Pb₄Cd₄S₇Se (Cm) by LDA (remark: doubtful) -> m_h* (harmonic average over directions) 0.513 m₀
Al₄As₃Sb (R3m), pressurized to 8 GPa by PBE -> m_h* (harmonic average over directions) 0.273 m₀
SnGeSi₂O₈ (Immm), +4.5% shear deformation between [001] and [100] by PBE -> m_h* (harmonic average over directions) 1.350 m₀, E(ε) − E(0) 5.658 meV atom⁻¹, shear stress 4.150 GPa
Ba₂ZrTiO₆ (P4/mmm), +1% uniaxial deformation along [001], cell otherwise fixed by PBEsol (remark: doubtful) -> m_h* (harmonic average over directions) 1.169 m₀
MgCdZnSe₃ (P3m1) by PBE -> m_h* (harmonic average over directions) 0.299 m₀, arithmetic mean of the Voigt and Reuss shear moduli 17.92 GPa, E_Hill 47.79 GPa, single-crystal elastic constant C11 75.26 GPa, single-crystal elastic constant C12 34.61 GPa
TlAlTi₂S₆ (Pmm2) by PBE (remark: doubtful: it relaxed to a cell whose proportions differ from the given one's by over 8%) -> m_h* (harmonic average over directions) 2.007 m₀, arithmetic mean of the Voigt and Reuss shear moduli 11.39 GPa, E_Hill 28.35 GPa
magnesium titanate (C2/m) by PBEsol -> m_h* (harmonic average over directions) 2.157 m₀
Sr2LaRuO6 (R-3) by r2SCAN (remark: not the ground state) -> m_h* (harmonic average over directions) 3.750 m₀, highest spin magnetic moment among all atomic sites 1.645 μB
InScO3 (P3m1), on the lattice of LuScO3 by r2SCAN -> m_h* (harmonic average over directions) 1.231 m₀
corundum-type gallium oxide, +2% uniaxial deformation along [0001], cell otherwise fixed by LDA -> m_h* (harmonic average over directions) 1.311 m₀, E(ε) − E(0) 4.213 meV atom⁻¹, uniaxial stress (tension positive) 6.930 GPa
SnPbSi2O8 (Pm) by vdW-DF-cx -> m_h* (harmonic average over directions) 3.357 m₀
YGe₂TaO₆ (Fm3̄m) by PBEsol (remark: doubtful) -> m_h* (harmonic average over directions) 1.713 m₀
manganese dioxide (P4₂nm), pressurized to 4 GPa by PBE -> m_h* (harmonic average over directions) 2.058 m₀, highest spin magnetic moment among all atomic sites 2.190 μB [experimental value: MnO2 (P42/mnm) at ambient pressure: ordered moment = 2.34 μB (for Mn)]
lead metastannate (P4mm) by r2SCAN (remark: doubtful) -> m_h* (harmonic average over directions) 1.671 m₀
CaPbSn₂O₆ (I4̄2m) by PBE (remark: doubtful) -> m_h* (harmonic average over directions) 1.361 m₀
GeTiO3 (Amm2) by mBJ -> m_h* (harmonic average over directions) 0.877 m₀
Ta₃VO₁₀ (Pm) by LAK -> m_h* (harmonic average over directions) 2.371 m₀
Ga2GeSiO7 (Cm) by LDA (remark: doubtful) -> m_h* (harmonic average over directions) 2.006 m₀
BaSc₂B₂O₇ (R32) by r2SCAN (remark: doubtful) -> m_h* (harmonic average over directions) 2.498 m₀
M'-yttrium tantalate (P2/c), -1.5% (001) biaxial strain by PBE -> m_h* (harmonic average over directions) 1.843 m₀, E(ε) − E(0) 4.792 meV atom⁻¹, average of the two in-plane principal stresses (tension taken as positive) -4.091 GPa
MgZn₃GeO₆ (R3m) by PBE (remark: doubtful: the gap is so narrow that the bands may be inverted) -> m_h* (harmonic average over directions) 0.493 m₀
Ba₄InNbO₈ (C2/m), +1% (100) biaxial strain by r2SCAN (remark: doubtful) -> m_h* (harmonic average over directions) 1.795 m₀
BaNCOCl (P21/m) by PBE (remark: doubtful) -> m_h* (harmonic average over directions) 1.787 m₀
In₃GaTeSe₃ (Cm) by optB86b-vdW (remark: doubtful: the gap is so narrow that the bands may be inverted) -> m_h* (harmonic average over directions) 0.085 m₀
α-mercurous molybdate, +0.8% [001] uniaxial strain by LDA -> m_h* (harmonic average over directions) 0.525 m₀
Ge₂Sc₂Te₅ (P3̄m1), +2% [11̄00] uniaxial strain by rVV10 -> m_h* (harmonic average over directions) 0.676 m₀, E(ε) − E(0) 2.277 meV atom⁻¹, uniaxial stress (tension positive) 1.220 GPa
Zn₂Hg₂S₃Se (Pmm2), -1.6% [100] uniaxial strain by PBE (remark: doubtful: the gap is so narrow that the bands may be inverted) -> m_h* (harmonic average over directions) 0.112 m₀
Al₄PSb₃ (Amm2) by PBE -> m_h* (harmonic average over directions) 0.181 m₀
Al4TeSe2S (P3), +1% biaxial strain in the (0001) plane by PBE+D3(BJ) -> m_h* (harmonic average over directions) 0.442 m₀, E(ε) − E(0) 1.624 meV atom⁻¹, average of the two in-plane principal stresses (tension taken as positive) 1.046 GPa
ScYAl₂O₆ (P3̄m1) by GLLB-SC -> m_h* (harmonic average over directions) 1.473 m₀
Ga2SbBr (Cm) by PBE+D3(BJ) (remark: doubtful) -> m_h* (harmonic average over directions) 0.590 m₀
TaSbO5 (P2/m) by PBE -> m_h* (harmonic average over directions) 1.620 m₀